formula; symmetry; case; method; remark; result; experiment
trigonal MgCdZnSe3; P3m1; -; rev-vdW-DF2; -; "calculated maximum gap around the Fermi energy 0.933 eV; calculated E_gap (HOMO-LUMO) 0.933 eV"; -
tetragonal Cs4RuO4; I4/m; bromine incorporated on the oxygen sublattice, sublattice concentration 1/16; HSE06; "not the ground state; doubtful"; calculated maximum gap around the Fermi energy 0.559 eV; -
monoclinic BaGeAs2O8; C2/m; -; DD-r2SCANH; -; "calculated maximum gap around the Fermi energy 7.041 eV; calculated E_gap (HOMO-LUMO) 7.041 eV"; -
rhombohedral CdSe; R3m; neutral selenium vacancy (site 1 of 3), supercell of 24 atoms; DD-RSH-CAM; -; "calculated maximum gap around the Fermi energy 2.261 eV; calculated E_gap (HOMO-LUMO) 2.261 eV"; undoped CdSe (phase not stated): band gap = 1.7 eV (bulk macrocrystals)
petedunnite (CaZnSi2O6); C2/c; antimony incorporated on the silicon sublattice, sublattice concentration 1/8; HSE06; -; "calculated maximum gap around the Fermi energy 2.303 eV; calculated E_gap (HOMO-LUMO) 1.636 eV; net spin magnetisation per cell 1 μ_B; largest on-site spin moment 0.193 μ_B"; -
monoclinic RaCuB2O5; C2; -; r2SCAN+rVV10; -; "calculated maximum gap around the Fermi energy 1.625 eV; calculated E_gap (HOMO-LUMO) 1.560 eV"; -
sanmartinite (ZnWO4); -; phosphorus incorporated on the zinc sublattice, sublattice concentration 1/8; HSE06; -; "calculated maximum gap around the Fermi energy 2.023 eV; calculated E_gap (HOMO-LUMO) 1.617 eV; net spin magnetisation per cell 1 μ_B"; -
RbBaBr3; Pmmn; -; HSE06; -; "calculated maximum gap around the Fermi energy 5.284 eV; calculated E_gap (HOMO-LUMO) 5.284 eV"; -
tetragonal TiMnO4; I-4m2; -; rSCAN; -; "calculated maximum gap around the Fermi energy 0.707 eV; calculated E_gap (HOMO-LUMO) 0.707 eV"; -
rhombohedral ordered Mg0.5Zn0.5Ga2O4; R3m; neutral gallium vacancy (6-fold site), supercell of 56 atoms; optB88-vdW; -; calculated maximum gap around the Fermi energy 2.115 eV; undoped Mg0.5Zn0.5Ga2O4 (alloy, Fd-3m): band gap = 4.75 eV (optical absorption)
tetragonal Cs2PdH4; P42/mnm; neutral hydrogen vacancy (site 2 of 2), supercell of 28 atoms; HSE06; -; "calculated maximum gap around the Fermi energy 1.668 eV; calculated E_gap (HOMO-LUMO) 1.466 eV; net spin magnetisation per cell 1 μ_B; largest on-site spin moment 0.350 μ_B"; -
rhombohedral ordered Sn0.5GeSi1.5N4; R-3m; -; SCAN0; -; "calculated maximum gap around the Fermi energy 4.263 eV; calculated E_gap (HOMO-LUMO) 4.263 eV"; -
monoclinic CsZnAs; C2/m; -; PBEsol0; -; "calculated maximum gap around the Fermi energy 2.307 eV; calculated E_gap (HOMO-LUMO) 2.307 eV"; -
monoclinic Bi3SbTe6; P21/m; tin incorporated on the bismuth sublattice (site 2 of 3), sublattice concentration 1/12; HSE06; -; "calculated maximum gap around the Fermi energy 0.607 eV; calculated E_gap (HOMO-LUMO) 0.000 eV"; -
orthorhombic Mg2AsN3; Cmc21; sulfur incorporated on the nitrogen sublattice (next to 1 As), sublattice concentration 1/24; PBEsol0; doubtful: the cell isn't fully relaxed; "calculated maximum gap around the Fermi energy 2.812 eV; calculated E_gap (HOMO-LUMO) 1.483 eV; net spin magnetisation per cell 1 μ_B; largest on-site spin moment 0.215 μ_B"; -
rhombohedral BaMg2P2O8; R-3; -; HISS+SOC; -; "calculated maximum gap around the Fermi energy 8.652 eV; calculated E_gap (HOMO-LUMO) 8.652 eV; isotropic shear modulus μ (Hill approximation) 55.33 GPa; Young's modulus (Voigt–Reuss–Hill average) 133.7 GPa; single-crystal elastic constant C11 221.3 GPa; single-crystal elastic constant C12 65.76 GPa"; -
monoclinic RbVP2S7; C2; -; r2SCANh; -; "calculated maximum gap around the Fermi energy 1.877 eV; calculated E_gap (HOMO-LUMO) 1.877 eV; largest on-site spin moment 1.834 μ_B"; -
HgZn3STe3; Amm2; neutral Zn-on-Hg antisite, 32-atom cell; GW (G0W0@r2SCAN); -; "calculated maximum gap around the Fermi energy 0.950 eV; calculated E_gap (HOMO-LUMO) 0.950 eV"; -
SrCaSb; I4/mmm; Si substituting for Sb, 1 in 10; HSE06; -; "calculated maximum gap around the Fermi energy 0.449 eV; calculated E_gap (HOMO-LUMO) 0.000 eV; net spin magnetisation per cell 1 μ_B; largest on-site spin moment 0.031 μ_B"; -
monoclinic CaGe2O5; -; iron incorporated on the germanium sublattice (6-fold site), sublattice concentration 1/8; HSE06; -; "calculated maximum gap around the Fermi energy 2.483 eV; calculated E_gap (HOMO-LUMO) 2.483 eV; net spin magnetisation per cell 4 μ_B; largest on-site spin moment 3.343 μ_B"; -
tetragonal SnS2; I41/amd; arsenic incorporated on the sulfur sublattice, sublattice concentration 1/16; r2SCAN; -; "calculated maximum gap around the Fermi energy 0.572 eV; calculated E_gap (HOMO-LUMO) 0.000 eV"; undoped SnS2 (berndtite, P-3m1): band gap = 2.1 eV
monoclinic ordered LaTa0.5Nb0.5O4; C2; arsenic incorporated on the oxygen sublattice (site 1 of 4), sublattice concentration 1/16; N12-SX; doubtful; calculated maximum gap around the Fermi energy 1.635 eV; -
In8Al15GeP24; R3; -; HSE06; -; "calculated maximum gap around the Fermi energy 1.519 eV; calculated E_gap (HOMO-LUMO) 0.339 eV; largest on-site spin moment 0.147 μ_B"; -
rhombohedral ordered TiPtGe0.75Si0.25; R3m; vanadium incorporated on the titanium sublattice (site 1 of 4), sublattice concentration 1/12; PBEsol; -; "calculated maximum gap around the Fermi energy 0.650 eV; calculated E_gap (HOMO-LUMO) 0.000 eV"; -
LiNbO3-type ZnGeO3; -; rhenium incorporated on the germanium sublattice, sublattice concentration 1/8; evGW0@r2SCAN; doubtful; calculated maximum gap around the Fermi energy 2.074 eV; -
NbS3-I; P-1; W substituting for Nb (site 2 of 2), 1 in 8; r2SCAN+D3(BJ)+SOC; -; "calculated maximum gap around the Fermi energy 0.251 eV; calculated E_gap (HOMO-LUMO) 0.000 eV"; undoped NbS3 (P-1): band gap = 1.0 eV (photoconduction edge)
M'-type YTaO4; -; niobium incorporated on the yttrium sublattice, sublattice concentration 1/4; r2SCAN+rVV10; -; "calculated maximum gap around the Fermi energy 3.064 eV; calculated E_gap (HOMO-LUMO) 0.732 eV"; YTaO4 (P2/c): optical gap = 5.1 eV (at an unstated temperature, from absorption and luminescence, on a powder)
monoclinic Rb2SiS3; C2/m; -; HSE06; -; "calculated maximum gap around the Fermi energy 3.928 eV; calculated E_gap (HOMO-LUMO) 3.928 eV"; -
monoclinic Be2La2O5; C2/c; selenium incorporated on the oxygen sublattice (site 3 of 4), sublattice concentration 1/20; DSH; -; "calculated maximum gap around the Fermi energy 5.886 eV; calculated E_gap (HOMO-LUMO) 5.886 eV"; -
zinc-blende InP; F-43m; Au substituting for In, 1 in 16; optB88-vdW; -; "calculated maximum gap around the Fermi energy 0.368 eV; calculated E_gap (HOMO-LUMO) 0.000 eV"; undoped InP (cubic (-43m), F-43m): band gap = 1.35 eV
rhombohedral Li2CaMgCl6; R3; antimony incorporated on the magnesium sublattice, sublattice concentration 1/4; AM05; -; "calculated maximum gap around the Fermi energy 2.275 eV; calculated E_gap (HOMO-LUMO) 0.891 eV"; -
trigonal ZrSSe; P3m1; neutral sulfur antisite on the selenium site (site 1 of 4), supercell of 36 atoms; evGW@r2SCAN; -; "calculated maximum gap around the Fermi energy 1.091 eV; calculated E_gap (HOMO-LUMO) 1.091 eV"; undoped ZrSSe (alloy, P-3m1): band gap = 1.32 eV (optical absorption)